Computed values

With PBEsol+DMFT, we obtain for Ni3Sn-type Ni3In a calculated band gap of 0.00 eV. When Ni3In (P63/mmc) is measured, the band gap is 0 eV (a metal, no gap).
Calculations on orthorhombic NaBO2 (space group Cmc21) (+1.5% uniaxial strain along [010]) with PET-OMat-S+D3(BJ) (machine-learned potential) (remark: doubtful: it relaxed to a cell whose proportions differ from the given one's by over 8%) yield a lowest optical-branch frequency at the BZ center (negative for an imaginary mode) of 12.89 cm^-1.
With hybrid DFT (HSE06), we obtain for orthorhombic AgZrTa (space group Cmme) (remark: doubtful: it includes the strain energy of another functional's geometry) a formation energy per atom of 0.08 eV per atom.
With mTASK, we obtain for rhombohedral AlBN2 (space group R3m) a calculated band gap of 4.60 eV.